anti-NiAs-type niobium(III) nitride was studied in r2SCAN, where its density of states within about 0.2 eV of the Fermi level equals 0.183 states/eV per atom, its mean Fermi velocity equals 4.490 10⁵ m/s, its Drude plasma energy (mean over directions) equals 3.065 eV, its Drude plasma energy (in the basal plane) equals 2.881 eV, its Drude plasma energy (along c) equals 3.405 eV and its resistivity times mean free path, ρλ (mean over directions) equals 25.44 10⁻¹⁶ Ω m². Measurements on NbN (Fm-3m) find a plasma energy of 7.17 eV (film, 295 K, Drude-Lorentz fit to published optical spectra) and a plasma energy of 8.89 eV (film, Drude-Lorentz fit to a published dielectric function).

Within HSE06, ordered CdSe0.5S0.5 [P-4m2] is found to have an energy of mixing from CdS and CdSe in the F-43m structure of 6.040 meV/atom.

K2ZrWO6 [Fm-3m] was studied in LDA, where its volume equals 12.6 Å³/atom.

InAlN2 [R3m] (+1.6% biaxial strain in the (10-10) plane) was studied in r2SCAN, where its volume equals 13.2 Å³/atom.

Within HSE12, MgCd3O4 [P-43m] (+1.5% uniaxial strain along [110], other dimensions held) is found to have a computed smallest direct gap of 2.230 eV, an energy relative to the unstrained cell of 1.701 meV/atom and a uniaxial stress, positive in tension of 2.422 GPa.

SnSiO4 [P2/c] was studied in PET-OMat-S (machine-learned potential), where its bulk modulus equals 216 GPa.

Mg2MoWSe8 [C2] was studied in rVV10 (remark: doubtful: the cell and its end members may not have kept one structure), where its energy of mixing from MgWSe4 and MgMoSe4 in the C2/c structure equals -0.008 meV/atom.

Within HSE06, ZnCdSn2P3As [P1] (-1% biaxial strain in the (001) plane) (remark: without LO-TO splitting) is found to have a top optical phonon of 351 cm-1.